Simulation summary

compound; symmetry; system; functional; remark; result; lab value
tetragonal MgGeO2; I4mm, #107; -; r²SCAN+D3(BJ); -; direction-averaged hole mass mh (harmonic mean) 0.999 m_e; -
monoclinic Si6H18F2N2Pd; C2/m, #12; -; rVV10; -; me* 1.43 m_e; -
tetragonal BaSrAu2S2Cl2; P4mm, #99; -; TM; doubtful: it includes the strain energy of another functional's geometry; E_form -1.36 eV per atom; -
stannite Cu2CdSnTe4; -; +2% uniaxial strain along [110]; r2SCAN; -; "ΔE vs. the undeformed cell 2.075 meV atom⁻¹; axial stress under uniaxial loading (tensile positive) 1.119 GPa"; -
monoclinic Sn7S5Se2; C2/m, #12; -; r2SCAN; -; "calculated density 5.389 g/cm³; average nearest-neighbor distance ⟨dNN⟩ 2.916 Å; a-axis length 18.10 Å; unit cell dimension b 4.155 Å; c 10.16 Å; angle between the a and c axes of the conventional cell 112.0 °"; -
rhombohedral LaInS2; R-3m, #166; at 1 GPa; HSE06; -; "computed lowest direct band-gap energy E_dir 2.607 eV; direction-averaged hole mass mh (harmonic mean) 0.335 m_e"; -
orthorhombic Ba2GaSe; Cmcm, #63; +4.5% shear strain between [100] and [001]; PBEsol; -; computed electronic band gap 0.00 eV; -
tetragonal Ti2TaMoRh2; P4mm, #99; -; HSE12s; -; mean density of states in a window of roughly ±0.2 eV centred on EF 0.676 states/eV per atom; -
monoclinic Sn2S3Se; C2/m, #12; +2% biaxial strain in the (001) plane, other dimensions held; HSE06+D3(BJ); -; computed lowest direct band-gap energy E_dir 1.719 eV; -
rhombohedral Cd2Sn3S3Se2; R-3m, #166; -; vdW-DF; doubtful: it includes the strain energy of another functional's geometry; E_form -0.55 eV per atom; -
tetragonal Mn5Fe2Ni7; P4/mmm, #123; +1.2% biaxial strain in the (001) plane; PBEsol; -; cell volume per atom 11.7 A^3/atom; -
RhCo6Pt; P4/mmm; -; MACE-MPA-0 (machine-learned potential); -; cell volume per atom 12.1 A^3/atom; -
rhombohedral Mn2Co4AlSn; R-3m, #166; -; PBEsol; -; lowest Γ-point phonon frequency excluding acoustic modes (imaginary reported as negative) 134.6 cm^-1; -
rhombohedral Sc4PdPt2Ga; R-3m, #166; +1.5% uniaxial strain along [0001], other dimensions held; PBEsol; -; "mean density of states in a window of roughly ±0.2 eV centred on EF 0.610 states/eV per atom; ΔE vs. the undeformed cell 2.379 meV atom⁻¹; axial stress under uniaxial loading (tensile positive) 2.892 GPa"; -
triclinic Ti2Nb4Ni9; P-1, #2; -; MACE-MPA-0 (machine-learned potential); -; cell volume per atom 13.5 A^3/atom; -
monoclinic Ni5AgCu4Sn2; Cm, #8; -; SOGGA; doubtful: it includes the strain energy of another functional's geometry; E_form -0.06 eV per atom; -
monoclinic ZrVS3Se; Pm, #6; +1.5% uniaxial strain along [010]; HISS; doubtful: the cells may be in different spin or electronic states, so their differences needn't come from the stated change; magnetic moment per atom 0.17 μ_B/atom; -
orthorhombic V4Co; Fmmm, #69; at 12 GPa; r2SCAN; -; "mean density of states in a window of roughly ±0.2 eV centred on EF 1.398 states/eV per atom; G_VRH 40.01 GPa; Hill-averaged Young's modulus 114.0 GPa; Poisson's ratio (Hill) 0.425; longitudinal wave speed cL in a polycrystal 6.465 km/s; S-wave velocity of the polycrystalline material 2.336 km/s"; -
cubic Ba2MnMoO6; Fm-3m, #225; -; MACE-MPA-0 (machine-learned potential); -; bulk modulus 115 GPa; -
H2MnO2; C2/m; -; vdW-DF-C09; -; cell volume per atom 8.2 A^3/atom; H2MnO2 (P-3m1): volume = 8.20 Å³/atom (300 K, diffraction)
Ta2CrRu; P4/mmm; -; WC; -; "mean density of states in a window of roughly ±0.2 eV centred on EF 0.386 states/eV per atom; Fermi-surface average of vF 3.686 10⁵ m/s"; -
monoclinic Cu2CaSiSSe3; Cm, #8; -; HSE06; -; computed electronic band gap 2.38 eV; -
monoclinic C3H9ClSi; P2_1/m, #11; +3% biaxial strain in the (100) plane, other dimensions held; HSE06+D3; -; me* 0.55 m_e; -
rhombohedral Ca6MoWO12; R-3, #148; +1% uniaxial strain along [11-20]; r²SCAN0; -; computed lowest direct band-gap energy E_dir 5.155 eV; -